compound  symmetry  system  functional  remark  result  experimental value
Ga2Al3As5  Cm  -  r2SCAN+D4  -  harmonic mean of the directional hole effective masses 0.216 m_e  -
312 MAX phase Ti3C2Ge  -  biaxial ε_∥ = +1.6%, (0001) plane  DFT-r2SCAN  -  cell length a 3.140 Å; cell parameter along the c axis 17.65 Å; density 5.294 g/cm3; ⟨d_NN⟩ 2.230 Å; min. C–1NN distance 2.104 Å; maximum distance from C to its first-shell neighbors 2.217 Å  unstrained Ti3C2Ge (P63/mmc): a = 3.07, c = 17.76 Å, density = 5.55 g/cm³
In2ScAl2N5  #160  lattice parameters set to In2GaAl2N5 values  DSH  -  theoretical electronic band gap 2.7 eV  -
FrRbAg2Te2  P-3m1  +1.12% shear strain between [11-20] and [1-100]  DFT-PBEsol  without LO-TO splitting  ω_max(Γ) 140 cm^-1  -
Na2SnGeTe4  #42  -  DFT-r2SCAN  -  electron effective mass 0.27 m_e  -
TaCo2P2  #164  -  optB86b-vdW  -  formation energy per atom -0.7 eV atom⁻¹  -
Hf2SnS5Se  #156  -  HSE06+D3(BJ)  -  theoretical electronic band gap 1.3 eV  -
NiCu2Sn  #38  lattice parameters set to AgCu2Sn values  PBEsol+DMFT  -  largest paramagnetic-state d-shell local moment at long times 0.144 μB; largest instantaneous d-shell magnetic moment 0.987 μB; ratio of the quasiparticle effective mass to the band mass 1.425  -
In3AlS6  Cm  +2.4% shear strain between [100] and [010]  rVV10  without LO-TO splitting  ω_max(Γ) 507 cm^-1  -
In5Al2P4As3  #160  biaxial ε_∥ = +2.4%, (0001) plane  DFT-HSE06  -  theoretical minimum direct band gap 1.173 eV; energy relative to the unstrained structure 12.84 meV per atom; mean biaxial stress (tension positive) 3.281 GPa  -
ZnMoN2  #194  biaxial ε_∥ = -0.75%, (10-10) plane  DFT-r2SCAN  without LO-TO splitting  ω_max(Γ) 748 cm^-1  -
SrCaPt3Zn  #160  -  HSE12s  -  average DOS within approximately ±0.4 eV of the Fermi level 0.274 states/eV per atom; maximum zone-centre vibrational frequency of the computational cell 218.8 cm^-1  -
Sr2ZrSnO6  #12  -  DFT-PBEsol  -  electron effective mass 0.51 m_e  -
BeAg2TiO4  #121  -  PBEsol+U  -  cell volume per atom 12 A^3/atom  -
thortveitite-type scandium pyrosilicate  -  -  SevenNet-l3i5 (machine-learned potential)  -  cell volume per atom 12 A^3/atom  volume = 11.47 Å³/atom (diffraction)
NaGaSe2  I-42d  -  DFT-HSE06  -  theoretical electronic band gap 2.8 eV  -
15R-ZnS  R3m  -  DFT-HSE06  -  theoretical minimum direct band gap 3.452 eV  ZnS (cubic, F-43m): band gap = 3.68 eV (298 K)
LaPd4Zn2  #139  -  r2SCAN+rVV10  -  formation energy per atom -0.7 eV atom⁻¹  -
K3H2F  #139  -  DFT-PBEsol  -  incompressibility 19 GPa  -
LiY2C3O9F  #187  -  DFT-PBEsol  -  formation energy per atom -2.4 eV atom⁻¹  -
Cd2HgZnS4  #160  -  PET-MAD-S 1.6 (machine-learned potential)  -  elastic stiffness coefficient c44 14.75 GPa; VRH Poisson's ratio 0.373; polycrystalline longitudinal sound velocity 3.958 km/s; shear sound speed (polycrystalline) 1.782 km/s; Debye temperature derived from elastic moduli 207.4 K  -
KLaBaF6  P-6  on the lattice of KLaPbF6  DFT-HSE06  -  theoretical electronic band gap 9.2 eV  -
Mg3Zn3S2Se4  #8  ε_[010] = -1%, uniaxial  MACE-MPA-0 (machine-learned potential)  -  energy relative to the unstrained structure 0.453 meV per atom; σ_uniaxial (tensile > 0) -0.602 GPa  -
Mg2IrAl3  #166  -  vdW-DF3-opt2  -  cell volume per atom 17 A^3/atom  -